Within r2SCAN meta-GGA, Y3Lu3Ru4Ni2 (#139) is found to have a transverse acoustic velocity vT in polycrystalline form of 2.334 km/s and a Debye temperature from elastic constants of 292.5 K.
A neutral As vacancy (site 3 of 3) in In4GaAs3Sb2 (Cm) (30-atom cell, from the pure elements) was studied in HSE06 hybrid DFT (remark: doubtful: it includes the strain energy of another functional's geometry), where its defect formation energy equals 2.82 eV.
Within r²SCAN+SOC, a vanadium-on-Si substitution in A15 Mo3Si (#223) (1 in 8) is found to have a density of states N(E) averaged over approximately EF ± 0.4 eV of 0.545 states/eV per atom.
Within DD-PBE0, a neutral Br vacancy (site 2 of 2) in Tl2PdClBr3 (Amm2) (28-atom cell) is found to have a computed energy separation between the highest filled and lowest empty states of 2.364 eV, a total spin moment ms of the cell of 1 μB and a largest local magnetic moment (spin contribution) of 0.706 μB.
Within r2SCAN meta-GGA, a (100) slab of Ti3GaN (#127) (8.5 Å film) is found to have an average nearest-neighbour interatomic distance of 2.131 angstrom, a slab thickness d between the centres of the outermost atoms of 7.638 angstrom and a min. internuclear distance of 1.863 angstrom.
Mg4Au3Cu (#166) was studied in OFR2, where its density of states N(E) averaged over approximately EF ± 0.4 eV equals 0.289 states/eV per atom.
Within HSE06 hybrid DFT, a (001) slab of Pb2SnS3 (#71) (12.4 Å film) is found to have a computed minimum direct energy gap of 1.440 eV.
CeAgAs2 (#129) was studied in HSE06 hybrid DFT, where its density of states N(E) averaged over approximately EF ± 0.2 eV equals 0.258 states/eV per atom, its spin polarization near the Fermi level equals 19.86 % and its largest local magnetic moment (spin contribution) equals 0.925 μB. In the lab, CeAgAs2 (orthorhombic HfCuSi2 derivative, Pbcm) shows an ordered moment of 1 μB (powder, for Ce, neutron diffraction).
Within HSE06+D3(BJ), a neutral O interstitial defect in ZrSSe (#186) (24-atom cell, from the pure elements) (remark: doubtful: it includes the strain energy of another functional's geometry) is found to have a defect formation energy of -1.21 eV.
A Pb-on-Bi substitution (site 2 of 2) in a sheet of SnGeBi4Te8 (1 in 8) was studied in PET-MAD-S 1.6+D3(BJ) (machine-learned potential), where its ΔE_sub equals -0.37 eV.
Within PET-OMat-S (machine-learned potential), Y2Cu6Al (#164) is found to have a bulk modulus K of 95 GPa.
NbVAu10 (#12) was studied in HSE06 hybrid DFT (remark: not the ground state), where its volume per atom equals 17.6 A^3/atom.
A 2D sheet of HfSSe (#12) (2 layers) was studied in r2SCAN meta-GGA, where its electron effective mass m* equals 0.38 m_e.
Within mTASK, neutral antisite As on the Ca sublattice in Ca2Pd3AgAs4 (#115) (40-atom cell) is found to have a density of states N(E) averaged over approximately EF ± 0.4 eV of 0.304 states/eV per atom.
Within DFT (PBEsol), a (100) slab of CaAu2GaAl (#129) (6.5 Å film) is found to have a computed bandgap of 0.00 eV.
Within r2SCAN meta-GGA, a (010) slab of Pb5Se3Te2 (#71) (9.4 Å film) is found to have an electron affinity χ of 3.71 eV.
Within DFT-LDA, an Al-on-Ga substitution in AgCd2GaS2Se2 (#6) (1 in 4) (remark: doubtful: the k-points may have missed a band edge, or a crossing of bands) is found to have a computed energy separation between the highest filled and lowest empty states of 0.051 eV.
Within HSE06 hybrid DFT, a (101) slab of Cu2ZnBr4 (#121) (5.0 Å film) is found to have a computed minimum direct energy gap of 3.625 eV.
Within DFT (PBEsol), an Al-on-Fe substitution in β-FeB4O7 (1 in 4) is found to have a ΔE_sub of -2.65 eV.
Within DFT-LDA, neutral antisite Sn on the In sublattice (site 3 of 4) in In9Sn2Bi (#123) (24-atom cell, from the pure elements) (remark: doubtful: it includes the strain energy of another functional's geometry) is found to have a defect formation energy of 0.09 eV.
A (10-10) slab of CrRu2 (#194) (3.6 Å film) was studied in r2SCAN meta-GGA, where its E_vac − EF equals 4.16 eV.
Within DFT-LDA, Ba3MnSb2O6 (P-3m1) (remark: doubtful: it includes the strain energy of another functional's geometry) is found to have a ΔEf of -2.22 eV per atom.
Within HSE06 hybrid DFT, a Rh-on-Cd substitution in orthorhombic Cd2SnO4 (1 in 8) (remark: doubtful) is found to have a computed largest gap near EF of 1.059 eV.
KSn2I5 (#69) was studied in r2SCAN meta-GGA, where its unit cell dimension a equals 12.73 angstrom, its cell parameter along the b axis equals 12.74 angstrom and its lattice constant c equals 15.85 angstrom.
Within optPBE-vdW, an Au-on-Ag substitution in Sr2YAg2 (#127) (1 in 12) (remark: doubtful: it includes the strain energy of another functional's geometry) is found to have a ΔE_sub of -1.13 eV.
Within HSE06 hybrid DFT, the (100) surface of CoAu2Zn5 (I4/mmm) (9.8 Å film) (remark: doubtful: it includes the strain energy of another functional's geometry) is found to have a surface energy γ of 1.16 J/m2.
Within PET-OMAD-S (machine-learned potential), a (110) slab of YAg2Al2 (#129) (8.5 Å film) is found to have a surface energy γ of 1.27 J/m2.
Within DFT (PBEsol), Cu2ZnSiO4 (C2/m) is found to have a frequency of the lowest Γ-point optical mode (negative values denote imaginary frequencies) of 116.6 cm-1.
Within r2SCAN meta-GGA, a neutral Mg vacancy defect (site 2 of 5) in Mg15Si (#187) (48-atom cell, Si-rich) is found to have a defect formation energy of 0.89 eV.
Au4Ag3Sn2 (#12) was studied in DFT (PBEsol), where its volume per atom equals 18.2 A^3/atom.
Within DFT-LDA, a thin film exposing the (001) face of Mg4In5Ga (about 14 Å thick (on the ordered crystal's own axes), with Hg for the outermost In) (remark: doubtful) is found to have a density of states N(E) averaged over approximately EF ± 0.2 eV of 0.420 states/eV per atom.
Within r2SCAN meta-GGA, Hg substituting for In (site 2 of 4) in In4AlP2As3 (Cm) (1 in 12) (remark: doubtful: the moment doesn't fit the electron count, so bands are partly filled on this k-mesh) is found to have a computed largest gap near EF of 0.272 eV and a computed energy separation between the highest filled and lowest empty states of 0.000 eV.